At the GGA-PBEsol level, FeIr3Ga2 (P4/mmm) (+2% biaxial strain in the (110) plane) shows a strain normal to the (110) plane of -1.866 %.
According to ωB97X, EuCuSF (P4/nmm) (+2% uniaxial strain along [001]) has a largest spin moment on one atom of 6.731 μB.
At the r²SCAN+rVV10 level, trigonal ordered SnS0.4Se0.8Te0.8 (P3m1) shows a density of states within about 0.4 eV of the Fermi level of 0.232 states/eV per atom.
According to GGA-PBEsol, cubic intermetallic AgPd2Zn (Fm-3m) (started as Fm-3m) has an elastic constant C44 of 71.17 GPa and a Poisson's ratio (Hill average) of 0.416.
According to HSE06+BSE, ilmenite-type ZnTiO3 (+3% biaxial strain in the (0001) plane, other dimensions held) has a binding energy of the lowest direct exciton of 0.452 eV, an energy of the lowest bright exciton of 4.302 eV and a refractive index at 589 nm with excitons of 2.417.
According to LDA, PuNi5 (P6/mmm) has a volume of 12.5 Å³ per atom. Measurements on it find a volume of 13.62 Å³/atom (diffraction).
At the SevenNet-0 (machine-learned potential) level, Ag6InGe (Fmmm) (remark: without LO-TO splitting) shows a top optical phonon of 139 cm⁻¹.
According to SCAN, tetragonal Al2SSe2 (I41md) (at 2 GPa) has a median energy of the optical transitions of 6.801 eV.